Computed values

PET-OMAD-S (machine-learned potential) gives MgCo6Ge6 in P6/mmm (+2.4% uniaxial strain along [11-20]) a cell volume per atom of 12.8 Å³ per atom. Experiment gives unstrained MgCo6Ge6 (P6/mmm) a volume of 13.27 Å³/atom (diffraction).